Simulation summary

fcc Co by RPBE → elastic constant C12 156.4 GPa, elastic constant C44 134.7 GPa, largest spin moment on one atom 1.711 μB, Poisson's ratio (Hill average) 0.301, longitudinal speed of sound in a polycrystal 5.845 km/s, transverse speed of sound in a polycrystal 3.119 km/s; vs experimental value: C12 = 160 GPa (298 K), C44 = 92 GPa (298 K), Poisson's ratio = 0.337 (β (fcc), 298 K); Co (P63/mmc): transverse speed of sound = 3000 m/s; Co (cubic close-packed (fcc), nanocrystalline, Fm-3m): ordered moment = 1.8 μB (film, 21.6 nm, for Co, 300 K, SQUID magnetometry); Co (hcp, P63/mmc): longitudinal speed of sound = 5798 m/s (polycrystal)
bcc Fe (space group Im3̄m, no. 229) by PBE → elastic constant C12 151.4 GPa, elastic constant C44 110.6 GPa, largest spin moment on one atom 2.217 μB, Poisson's ratio (Hill average) 0.302, longitudinal speed of sound in a polycrystal 6.191 km/s, transverse speed of sound in a polycrystal 3.296 km/s; vs experimental value: C12 = 135 GPa (bcc), C44 = 118 GPa (single crystal, 300 K), ordered moment = 2.2 μB (for Fe, neutron scattering), Poisson's ratio = 0.28 (welded), longitudinal speed of sound = 5.85 km/s (polycrystal, 293 K), transverse speed of sound = 3220 m/s